Simulation summary

According to GFN1-xTB (tight binding), GeSi13 (R3m) (+2% biaxial strain in the (0001) plane, other dimensions held) has a hole mass (harmonic mean over directions) of 0.310 m_e.

At the GGA-PBEsol level, Cs2SnBrI5 (I4mm) (+2.4% biaxial strain in the (001) plane, other dimensions held) (remark: doubtful: the gap is so narrow that the bands may be inverted) shows a hole mass (harmonic mean over directions) of 0.892 m_e.

According to r²SCAN, CdZn4S5 (I-4m2) (on the lattice of CdZn4Se5) has a hole mass (harmonic mean over directions) of 0.383 m_e.

According to LDA, CsPbBr3 (#38) (uniaxial strain ε = -1.2% along [010]) has a hole mass (harmonic mean over directions) of 0.206 m_e. Experiment gives unstrained CsPbBr3 (Pnma) a hole mass of 0.26 m_e (angle-resolved photoelectron spectroscopy).